We ran DFT (r2SCAN) on monoclinic Ga₂Se₃ ((010) in-plane biaxial strain of +1.5%) and found that its lowest Γ-point phonon frequency excluding acoustic modes (imaginary reported as negative) is 56.26 cm-1, its mean electronic dielectric constant ε∞ is 6.902 and its orientationally averaged refractive index in the long-wavelength limit is 2.627. In the lab, unstrained Ga2Se3 (F-43m) shows a refractive index of 2.7 (Wemple-DiDomenico fit to the index from reflectance below the gap). In the lab, unstrained Ga2Se3 (phase not stated) shows an electronic permittivity of 8.9.
We ran r²SCAN+D3(BJ)-ATM on GaIn₄P₄As [No. 119] (remark: without LO-TO splitting) and found that its top zone-centre optical mode is 345 cm-1.
When CdPb₂I₆ [No. 162] is calculated with TASK, the theoretical band gap is 3.5 eV.
When TaLaSr₂Se₆ [No. 148] is calculated with PET-OMat-S (machine-learned potential), the bulk modulus is 48 GPa.
When ZnAl2SeTe3 [P1] (-1.5% uniaxial strain along [001]) is calculated with DFT (r2SCAN) (remark: without LO-TO splitting), the top zone-centre optical mode is 349 cm-1.
When InY₂N [No. 166] is calculated with SevenNet-l3i5 (machine-learned potential), the heat of formation is -1.1 eV/atom.
When Ni₂SrBaSi₂ [No. 74] is calculated with DFT (PBEsol), the near-Fermi-level density of states (DOS, window half-width ≈ 0.4 eV) is 0.698 states/eV per atom, the G_VRH is 18.17 GPa, the E_Hill is 44.40 GPa, the maximum phonon frequency at Γ (simulation cell) is 360.5 cm-1, the mixing energy relative to BaNiSi and SrNiSi in the P4/nmm structure is -0.548 meV atom⁻¹ and the polycrystalline Poisson's ratio ν (Hill average) is 0.222.
When Zn₃Hg₂Se₄Te [No. 160] is calculated with PET-MAD-S 1.6 (machine-learned potential), the bulk modulus is 51 GPa.
We ran revM06 on half-Heusler LaPtBi [F-43m] and found that its theoretical band gap is 0.8 eV.
We ran DFT (r2SCAN) on Nb3Mo3IrAl [R3] and found that its ρ is 10.08 g/cc, its average nearest-neighbor distance is 2.597 Å, its lattice parameter along the a axis is 7.162 Å, its unit-cell edge length c is 8.743 Å and its mean bond length between the Ir site and its 12 nearest neighbours is 2.829 Å.
When SnGe3C2 [P3m1] (at 2.5 GPa) is calculated with DFT (r2SCAN) (remark: without LO-TO splitting), the top zone-centre optical mode is 672 cm-1.
We ran DFT (PBEsol) on WC-type ZrTe ((101̄0) in-plane biaxial strain of +1.6%) and found that its theoretical band gap is 0.0 eV.
We ran DFT (r2SCAN) on Ga3SeP2 [Immm] and found that its θD from the mean sound velocity is 408.1 K.
When dehydroxylated pyrophyllite (Al2Si4O11) [P-1] (+1.5% biaxial strain in the (001) plane) is calculated with GW (G₀W₀@PBEsol), the theoretical direct band gap is 7.131 eV.
When Ir₃Ge [No. 140] is calculated with DFT-LDA, the near-Fermi-level density of states (DOS, window half-width ≈ 0.4 eV) is 0.624 states/eV per atom.
When Al₃BP₄ [No. 25] is calculated with DFT (PBEsol), the lowest Γ-point phonon frequency excluding acoustic modes (imaginary reported as negative) is 114.1 cm-1, the κl,avg (300 K) is 44.84 W m⁻¹ K⁻¹ and the average lattice thermal conductivity of the isotopically pure crystal at 300 K is 45.01 W m⁻¹ K⁻¹.
When Al₂GaInSb₄ [No. 82] is calculated with DFT (PBEsol), the hole effective mass mh* harmonically averaged over directions is 0.100 m₀, the G_VRH is 27.16 GPa, the E_Hill is 69.05 GPa, the elastic constant C11 is 75.20 GPa and the elastic constant C12 is 37.68 GPa.
When W₃Ta [No. 71] ((001) biaxial strain, ε∥ = +2%, ε⊥ = 0) is calculated with PET-OMAD-S (machine-learned potential), the elastic strain energy is 22.84 meV atom⁻¹ and the mean biaxial stress (tension positive) is 10.90 GPa.
When HfBaAs₂O₈ [No. 12] is calculated with vdW-DF2 (remark: doubtful), the hole effective mass mh* harmonically averaged over directions is 3.538 m₀.
When Ca2MgNBi [P4/mmm] is calculated with hybrid DFT (HSE06), the heat of formation is -0.9 eV/atom.
When WLuO₄ [No. 13] is calculated with hybrid DFT (HSE06), the V/N is 12 Å^3/atom.
When yuanjiangite (SnAu) (+1% [112̄0] uniaxial strain, lateral dimensions fixed) is calculated with DFT (r2SCAN) (remark: without LO-TO splitting), the top zone-centre optical mode is 154 cm-1.
We ran DFT (r2SCAN) on MoLuO₄F [No. 2] (remark: doubtful) and found that its hole effective mass mh* harmonically averaged over directions is 6.006 m₀.
When Hg₃MgSTe₃ [No. 38] is calculated with DFT (r2SCAN), the V/N is 33 Å^3/atom.
When VInO₄-III is calculated with AM05, the V/N is 14 Å^3/atom. Experimentally, it has a volume of 13.53 Å³/atom (diffraction).
We ran DFT (r2SCAN) on Zn₄LuMg₂ [No. 139] and found that its near-Fermi-level density of states (DOS, window half-width ≈ 0.2 eV) is 0.305 states/eV per atom.
We ran r²SCAN+SOC on GaAgRhMg [No. 216] and found that its V/N is 15 Å^3/atom.
We ran DFT (r2SCAN) on SnGaCu [No. 129] and found that its V/N is 19 Å^3/atom.
We ran DFT (r2SCAN) on RhRuSrP₂ [No. 119] and found that its ρ × λ parallel to the c axis is 50.52 10⁻¹⁶ Ω m².
We ran DFT-LDA on Ba6In4AsP7 [P1] (remark: doubtful: it includes the strain energy of another functional's geometry) and found that its heat of formation is -0.8 eV/atom.
When Ni₃Rh₂ [No. 71] ((100) in-plane biaxial strain of -1.5%) is calculated with HSE03, the V/N is 12 Å^3/atom.
We ran DFT (PBEsol) on BaMgO2 [Pnma] and found that its lowest Γ-point phonon frequency excluding acoustic modes (imaginary reported as negative) is 18.42 cm-1, its mean electronic dielectric constant ε∞ is 3.925, its κl,avg (300 K) is 5.277 W m⁻¹ K⁻¹, its average lattice thermal conductivity of the isotopically pure crystal at 300 K is 5.329 W m⁻¹ K⁻¹ and its orientationally averaged refractive index in the long-wavelength limit is 1.981.